First-principles data

With PBE, we obtain for VPd3 (space group Pm-3m) a calculated band gap of 0.00 eV.
Calculations on Tl2NiMnO6 (space group P21/c) with PBE yield a formation energy of -0.92 eV/atom.
With r2SCAN+U, we obtain for BaCoO3 (space group Pbcm) a net magnetic moment of 0.00 μB/atom.
With r2SCAN+rVV10, we obtain for MnCrOCl5 (space group P1) a largest atomic moment of 2.26 μB, a magnetisation of 0.00 T and a lead of parallel spins over the best other order of -17.7 meV per magnetic atom.
Calculations on KOCN (space group R3m) with r2SCAN yield an electronic permittivity by r2SCAN of 2.01.
Calculations on CuSe2O5 (space group C2/c) with r2SCAN yield a density of 4.39 g/cm³, an energy above competing phases of -16 meV/atom and a cohesive energy of 3.67 eV/atom.
Calculations on Bi2SnSe4 (space group R-3m) with rev-vdW-DF2 yield a volume of 28.5 Å³/atom.
Calculations on SrPdBi (space group F-43m) with r2SCAN+rVV10 yield a net magnetic moment of 0.00 μB/atom.
With r2SCAN+rVV10, we obtain for TaTe4 (space group P4/mcc) a density of 7.80 g/cm³, an energy above competing phases of 17 meV/atom, a cohesive energy of 3.95 eV/atom and a states at Fermi level of 0.28 per eV per atom.
With PBE, we obtain for YCoIrGa2 (space group P4/nmm) (no spin) a formation energy of -0.55 eV/atom.
Calculations on PdPtBe2 (space group P4/mmm) with r2SCAN yield a net magnetic moment of 0.00 μB/atom.
Calculations on LiCr2F6 (space group C2/c) with r2SCAN yield a net magnetic moment of 0.78 μB/atom.
With r2SCAN, we obtain for LaFeSiH (space group P4/nmm) a largest atomic moment of 2.49 μB, a magnetisation of 0.00 T and a size of the spin polarisation at Fermi level of 0.0 %.
Calculations on KAl(SO4)2 (space group C2/m) with HSE06 yield a volume of 13.4 Å³/atom. Experimentally, KAl(SO4)2 (P321) has a volume of 12.72 Å³/atom (diffraction).
With r2SCAN, we obtain for Sr2MgIrO6 (space group I4/m) a formation energy of -2.32 eV/atom.
Calculations on SrHgO2 (space group R-3m) with r2SCANh yield a calculated band gap of 3.74 eV.
With PBE, we obtain for LuHfTaO6 (space group C2/c) a density of 9.27 g/cm³, an energy above competing phases of 103 meV/atom and a cohesive energy of 7.36 eV/atom.
Calculations on BaSr2Ag3P3 (space group P63/mcm) with HSE06 yield a calculated band gap of 0.96 eV.
With PBE, we obtain for KLi2Sb (space group Fm-3m) a calculated least direct gap of 1.63 eV.
Calculations on Li2Co3O6 (space group C2/m) with r2SCAN+U yield a formation energy of -1.48 eV/atom.
With r2SCAN, we obtain for beta-IrSn4 a formation energy of -0.15 eV/atom.
With PBE, we obtain for Rb2Au3In (space group Pmma) a net magnetic moment of 0.00 μB/atom.
With r2SCAN, we obtain for MnIr4 (space group I4/m) a largest atomic moment of 3.54 μB, a magnetisation of 0.00 T, a size of the spin polarisation at Fermi level of 0.0 % and a lead of parallel spins over the best other order of -108.9 meV per magnetic atom.
With r2SCAN+rVV10, we obtain for ordered PtGe0.5Si0.5Te (space group Cm) a net magnetic moment of 0.00 μB/atom.